Calculated properties

## Pd4Al3Si (R3, no. 146)
PBE results
lattice constant a: 6.950 Å
lattice constant c: 8.361 Å

## SiZrO4 (I-4m2, no. 119), tantalum-on-zirconium substitution, -3.6% biaxial strain in the (001) plane (indexed on the ordered cell), 1 in 5
PBE results
lattice constant a: 3.618 Å
lattice constant c: 10.26 Å
mean distance from the doped site to its 4 nearest neighbours: 1.946 Å
change in volume per atom: -0.539 %

## ordered Ga0.5Al0.5N (Pmn21, no. 31), silicon-on-gallium substitution, 1 of 8 replaced
PBEsol results
lattice constant a: 3.144 Å
lattice constant b: 5.433 Å
lattice constant c: 5.109 Å
mean distance from the doped site to its 4 nearest neighbours: 1.784 Å
change in volume per atom: -0.009 %

## SrCu2Sb2 (Cmme, no. 67), manganese-on-copper substitution (4-fold site), 1 of 12 replaced
PBEsol results
lattice constant a: 6.394 Å
lattice constant b: 6.436 Å
lattice constant c: 10.67 Å
mean distance from the doped site to its 4 nearest neighbours: 2.650 Å
change in volume per atom: 0.490 %

## Bi2AlFeO6 (R3, no. 146), scandium-on-iron substitution, 1 of 4 replaced
PBEsol results
remark: not the ground state
lattice constant a: 5.492 Å
lattice constant c: 13.63 Å
mean distance from the doped site to its 6 nearest neighbours: 2.086 Å
change in volume per atom: 1.207 %

## ordered Mg0.5Zn0.5O (R3m, no. 160), +3% in-plane biaxial strain, (0001)-oriented (pseudocubic {111})
PBE results
lattice constant a: 3.369 Å
lattice constant c: 15.57 Å

## Pd3P (Pnma)
PBEsol results
lattice constant a: 6.011 Å
lattice constant b: 7.388 Å
lattice constant c: 5.141 Å
density: 10.19 g/cm³
mean distance to the nearest neighbour: 2.316 Å
shortest distance between two atoms: 2.304 Å
observed: a = 5.971, b = 7.445, c = 5.166 Å (diffraction, on the paper's own axes), density = 10.275 g/cm³ (x-ray)

## Co3PtSi4 (R3, no. 146), zinc-on-cobalt substitution, 1 of 12 replaced
PBEsol results
lattice constant a: 6.378 Å
lattice constant c: 7.931 Å
mean distance from the doped site to its 13 nearest neighbours: 2.632 Å
change in volume per atom: 1.888 %

## LuCoGa5 (P4/mmm, no. 123)
PBE results
lattice constant a: 4.190 Å
lattice constant c: 6.756 Å
observed: a = 4.146, c = 6.708 Å (HoCoGa5 type)

## ordered Sn0.25Si0.25Ge0.5 (R3m, no. 160), boron-on-silicon substitution (site 2 of 2), 1 of 8 replaced
PBEsol results
lattice constant a: 4.064 Å
lattice constant c: 40.46 Å
mean distance from the doped site to its 4 nearest neighbours: 2.198 Å
change in volume per atom: -2.740 %

## ordered Zr0.5Ti0.5Te2 (P2/m, no. 10)
PBE+D3(BJ) results
lattice constant a: 6.426 Å
lattice constant b: 3.773 Å
lattice constant c: 6.570 Å
density: 6.770 g/cm³
mean distance to the nearest neighbour: 2.788 Å
β of the conventional cell: 90.14 °
observed: c = 6.55 Å (X-ray diffraction, on the paper's own axes)

## GaAlNAs (Pmm2, no. 25)
PBE results
lattice constant a: 3.533 Å
lattice constant b: 3.671 Å
lattice constant c: 5.104 Å

## NaScO2 (I41/amd, no. 141)
r2SCAN results
lattice constant a: 4.400 Å
lattice constant c: 9.346 Å

## B2NP (R3m, no. 160), silicon-on-phosphorus substitution, 1 of 7 replaced
PBEsol results
lattice constant a: 2.874 Å
lattice constant c: 14.60 Å
mean distance from the doped site to its 4 nearest neighbours: 1.925 Å
change in volume per atom: -0.052 %

## ordered Hf0.5Ti0.5SSe (P2/m, no. 10), arsenic-on-selenium substitution, 12.5% As substitution
PBE+D3(BJ) results
lattice constant a: 5.797 Å
lattice constant b: 3.517 Å
lattice constant c: 6.140 Å
mean distance from the doped site to its 3 nearest neighbours: 2.608 Å
change in volume per atom: -1.442 %

## Sn2SSe3 (Pm)
PBE+D3(BJ) results
lattice constant a: 5.961 Å
lattice constant b: 3.800 Å
lattice constant c: 6.572 Å
density: 5.649 g/cm³
mean distance to the nearest neighbour: 2.667 Å
β of the conventional cell: 90.02 °

## iridium sesquiselenide (Pbcn, no. 60), cobalt-on-iridium substitution, 6.25% Co substitution
r2SCAN results
lattice constant a: 8.950 Å
lattice constant b: 6.334 Å
lattice constant c: 6.473 Å
mean distance from the doped site to its 6 nearest neighbours: 2.451 Å
change in volume per atom: -0.649 %

## dirhodium trisulfide, film with its surfaces parallel to the (0001) planes, with a thickness of about 8 Å
PBE results
lattice constant a: 6.006 Å
mean distance to the nearest neighbour: 2.285 Å

## TiPt3Si4 (Pm, no. 6), germanium-on-silicon substitution (site 2 of 4), 1 of 16 replaced
r2SCAN results
lattice constant a: 5.543 Å
lattice constant b: 3.579 Å
lattice constant c: 6.202 Å
mean distance from the doped site to its 8 nearest neighbours: 2.665 Å
change in volume per atom: 0.640 %

## ZrGa3 (I4/mmm)
r2SCAN results
lattice constant a: 3.884 Å
lattice constant c: 9.114 Å
observed: a = 3.971, c = 8.729 Å (diffraction)

## hafnium germanate (Cmmm, no. 65), with -0.8% equibiaxial strain parallel to (010) in the ordered crystal's frame
PBEsol results
lattice constant a: 6.447 Å
lattice constant b: 6.638 Å
lattice constant c: 3.019 Å

## Cs2GeI6 (Fm-3m, no. 225)
PBEsol results
lattice constant a: 11.32 Å
density: 5.032 g/cm³
mean distance to the nearest neighbour: 3.043 Å
shortest distance between two atoms: 2.768 Å

## LaPd3Se4 (Pm-3n, no. 223)
PBE results
lattice constant a: 7.122 Å

## B2 TiRu (Pm-3m, no. 221), tungsten-on-titanium substitution, 1 of 16 replaced
r2SCAN results
lattice constant a: 3.071 Å
mean distance from the doped site to its 8 nearest neighbours: 2.652 Å
change in volume per atom: 0.086 %